Simulation summary

Crystal, Space group, Case, Functional, Remark, Result, experiment
trigonal diyttrium carbide (Y2C), "P-3m1, No. 164", -, r2SCAN, -, mean atomic volume 23 Å^3/atom, Y2C (R-3m): volume = 22.71 Å³/atom (diffraction)
hexagonal YCuAs, "P6_3/mmc, No. 194", -, TM, -, density of states within about 0.2 eV of the Fermi energy 0.580 states/eV per atom, -
orthorhombic CsAgSiC, "Ama2, No. 40", -, AM05, doubtful: it relaxed to a cell whose proportions differ from the given one's by over 8%, excess enthalpy over a mechanical mixture of P42/mmc CsAgC2 and P42/mmc CsAgSi2 262.4 meV/atom, -
rhombohedral lead hafnate (PbHfO3), "R3m, No. 160", -, PBEsol, -, lowest ω_opt(Γ) (< 0 if imaginary) 69.50 cm⁻¹, -
tetragonal CuPS3, "P4_2/mnm, No. 136", -, PBEsol, without LO-TO splitting, highest Γ-point phonon frequency 563 cm⁻¹, -
TaNbCSe2, P3m1, -, r²SCAN+rVV10, -, density of states within about 0.2 eV of the Fermi energy 0.197 states/eV per atom, -
theta-tantalum nitride, "P-6m2, No. 187", "biaxial ε_∥ = -1.5%, (10-10) plane", HSE06, -, lowest ω_opt(Γ) (< 0 if imaginary) 555.0 cm⁻¹, -
rhombohedral PdPbF6, "R-3, No. 148", -, PBEsol, without LO-TO splitting, highest Γ-point phonon frequency 546 cm⁻¹, -
tetragonal CsCuC2, "P4_2/mmc, No. 131", -, PBEsol, -, mean atomic volume 27 Å^3/atom, -
monoclinic ordered Sr0.25Ca0.75Ag2, "Cm, No. 8", -, SevenNet-l3i5 (machine-learned potential), -, shear sound speed (polycrystalline) 1.492 km s⁻¹; Debye characteristic temperature from elastic data 172.1 K, -
In2TeS4, I4/m, -, EV93, -, average electron effective mass 0.37 mₑ, -
tetragonal ordered GaAs0.25P0.25Sb0.5, "I-4, No. 82", uniaxially strained by +0.5% along [100], r2SCAN, -, lowest ω_opt(Γ) (< 0 if imaginary) 71.80 cm⁻¹, -
tetragonal lanthanum oxyselenide (La2O2Se), "I4/mmm, No. 139", "biaxial ε_∥ = -0.5%, (001) plane", PET-OMat-S (machine-learned potential), -, mean atomic volume 21 Å^3/atom, unstrained La2O2Se (P-3m1): volume = 20.44 Å³/atom (diffraction)
tetragonal NbMoPd, "P4/nmm, No. 129", "(001)-plane biaxial strain: +2%, cell clamped out of plane", r2SCAN, -, mean nearest-neighbour distance 2.739 Å; smallest first-neighbour distance of palladium 2.719 Å; longest Pd bond length in the first coordination shell 3.305 Å, -
monoclinic ordered Bi2S0.5Se0.5Te2, "Pm, No. 6", -, PET-OMAD-S+D3(BJ) (machine-learned potential), -, lowest ω_opt(Γ) (< 0 if imaginary) 38.09 cm⁻¹, -
orthorhombic TiGeO4, "Cmmm, No. 65", uniaxially strained by -0.75% along [001], r2SCAN, -, lowest ω_opt(Γ) (< 0 if imaginary) 147.4 cm⁻¹; average κ_L at 300 K 24.66 W/(m·K); average κ_L at 300 K (isotopically pure) 25.18 W/(m·K), -
orthorhombic YScPt4Zn6, "Immm, No. 71", -, MACE-MPA-0 (machine-learned potential), -, shear sound speed (polycrystalline) 2.141 km s⁻¹; Debye characteristic temperature from elastic data 277.9 K, -
NiAs-type RhBi, -, -, PET-OMAD-S (machine-learned potential), -, mean atomic volume 21 Å^3/atom, volume = 20.55 Å³/atom (diffraction)
V3Mn, Cmmm, -, HSE06, -, formation enthalpy 0.3 eV per atom, -
RhNiZn2, P4/mmm, -, r2SCAN, -, density of states within about 0.2 eV of the Fermi energy 0.340 states/eV per atom; ⟨v_F⟩ 5.438 10⁵ m/s, -
rhombohedral vanadium disulfide (VS2), "R-3m, No. 166", "biaxial ε_∥ = +0.8%, (0001) plane", HSE06+D3(BJ), -, total magnetic moment per atom 0.3 μ_B/atom, -
trigonal LaYCu2S4, "P-3m1, No. 164", "biaxial ε_∥ = +0.75%, (11-20) plane", r2SCAN, -, out-of-plane strain ε_⊥ for the (11-20) orientation -0.846 %, -
hexagonal BaPtZn, "P6_3/mmc, No. 194", -, PBEsol, -, compression modulus 60 GPa, -
rhombohedral silver aluminum sulfide (AgAlS2), "R-3m, No. 166", -, rev-vdW-DF2, -, mean atomic volume 20 Å^3/atom, AgAlS2 (P3m1): volume = 18.14 Å³/atom (diffraction)